Within G0W0 from r2SCAN, Li2Te (dilithium telluride) [P63/mmc] (start: r²SCAN) is found to have a smallest direct quasiparticle gap from G0W0 on top of r2SCAN of 4.24 eV and an offset of the smallest direct gap above the band gap in G0W0 starting from r2SCAN of 0.51 eV.

LuPt2O4 [I41/a] was studied in r²SCAN, where its V/N equals 12 Å^3/atom.

Within r2SCAN+U, Fe3CrO6 [Pna21] (remark: the magnetic order is undecided) is found to have a maximum local magnetic moment of 3.87 μ_B, a saturation magnetic polarisation J_s of 0.00 T and a ferromagnetic stabilization energy relative to the lowest competing magnetic order of -188 meV per magnetic atom.

KMn2SbSe [I4mm] was studied in r2SCAN+rVV10, where its computed E_g^dir equals 0.94 eV.

Cs2CuCl4 (cesium tetrachlorocuprate(II)) [Pnma] was studied in r2SCAN+rVV10 (remark: the magnetic order is undecided), where its net magnetization equals 0.0 μB/atom. Experiment gives Cs2CuCl4 (tetragonal layered, I4/mmm) a saturation moment per atom of 0.1557 μB (in the basal plane, 2 K, SQUID magnetization).

Within r²SCAN, Li4Ni3H12 [Im-3m] is found to have a formation energy per atom of -0.3 eV/atom.

Within r²SCAN, LiEuS2 [R-3m] is found to have a V/N of 21 Å^3/atom.

AuInCl4 [P21/c] was studied in r²SCAN, where its net magnetization equals 0.0 μB/atom.

Within an optimally tuned hybrid (PBE-based, with a spin-orbit correction), YP3O9 (yttrium polyphosphate) [C2221] is found to have a computed direct–fundamental bandgap difference (optimally tuned hybrid functional) of 0.00 eV.

Within r²SCAN, La3C14 [C2/m] is found to have an energy relative to the most stable decomposition products of 8 meV/atom.

Within GGA-PBE, YbHfO3 [Pm-3m] is found to have a formation energy per atom of -3.1 eV/atom.

LiTiSbO5 [P-1] was studied in r²SCAN, where its net magnetization equals 0.0 μB/atom.

BaMnFe3O7 [Cc] was studied in r2SCAN+U, where its mean altermagnetic band splitting equals 0.007 eV and its maximal altermagnetic spin-splitting energy equals 0.03 eV.

IrCu [P-6m2] was studied in r²SCAN, where its formation energy per atom equals 0.1 eV/atom.

Within r²SCAN, Mg2Cu2BeSi [Cmcm] is found to have a V/N of 13 Å^3/atom.

Ca3AlSb3 [Pnma] was studied in HSE06, where its computed E_g^dir equals 0.77 eV. In the lab, it shows a band gap of 0.65 eV.

Within r²SCAN, TlCl3 (thallium trichloride) [Fdd2] is found to have a ρ_calc of 4.27 g/cm³ and an atomization energy per atom of 2.31 eV/atom. When TlCl3 (C2/m) is measured, the cohesive energy is 209 kcal/mol (298 K). When TlCl3 (monoclinic, C2/m) is measured, the density is 4.7 g/cm³.

Within r2SCAN+rVV10, matlockite-type calcium bromide fluoride is found to have a computed offset of the lowest direct gap above the band gap E_g in a free-standing single layer of 0.06 eV, an ionisation energy of a free-standing layer of 7.89 eV, a vacuum-level shift from one side of a freestanding layer to the other of 0.00 eV, a computed band gap increase from bulk to freestanding monolayer of 0.24 eV and a 2D magnetization M_2D of a freestanding layer of 0 μB per nm².

MgTcO3 [R-3] was studied in r²SCAN, where its maximum local magnetic moment equals 1.66 μ_B and its saturation magnetic polarisation J_s equals 0.00 T.

Be3B11C2 [Cm] was studied in r²SCAN, where its formation energy per atom equals -0.1 eV/atom.

Within r2SCAN+rVV10, K2Sc2GeSe5 [R3m] is found to have a V/N of 25 Å^3/atom.

Within r2SCAN0, double perovskite Cs2KScCl6 is found to have a computed E_g^dir of 6.78 eV, a ρ_calc of 2.88 g/cm³ and an energy relative to the most stable decomposition products of -19 meV/atom.

Within r²SCAN, Cs2GeIF5 [P-6] is found to have a net magnetization of 0.0 μB/atom.

Within HSE06 with spin-orbit coupling, defect chalcopyrite cadmium gallium telluride is found to have a difference between the direct and fundamental band gaps (HSE06+SOC) of 0.00 eV and a SOC-induced band gap narrowing (HSE06) of 0.32 eV.

Within HSE06, LaAsS [Pnma] is found to have a computed E_g^dir of 0.59 eV and a ρ_calc of 5.68 g/cm³.

Li6FeCl8 Suzuki phase was studied in r²SCAN, where its maximum local magnetic moment equals 3.54 μ_B and its saturation magnetic polarisation J_s equals 0.00 T.

Within HSE06, SnClF (stannous chlorofluoride) [Pnma] is found to have a computed E_g^dir of 4.14 eV.

Within r2SCAN+rVV10, ScTe (scandium monotelluride) [Fm-3m] is found to have a formation energy per atom of -1.3 eV/atom.

Within PBEsol+DMFT at 600 K, layered perovskite SRO214 [I4/mmm] is found to have a proportion of states on the magnetic ions at the poorer edge of the DMFT band gap, defined as 0 if the gap is absent or set by a broad band of 0.0 %.

Within r2SCAN+U, FeOs2O6 [C2] is found to have a net magnetization of 0.4 μB/atom.

Within r²SCAN, Rb2CuTaS4 [Fddd] is found to have a ρ_calc of 3.97 g/cm³, an energy relative to the most stable decomposition products of 6 meV/atom and an atomization energy per atom of 4.42 eV/atom.

AlSb (aluminium antimonide) was studied in r2SCAN+rVV10, where its ρ_calc equals 4.23 g/cm³, its energy relative to the most stable decomposition products equals -238 meV/atom and its atomization energy per atom equals 3.51 eV/atom. Experiment gives AlSb (F-43m) a density of 4.218 g/cm³ (298 K) and a cohesive energy of 3.6 eV per atom (enthalpy of atomisation).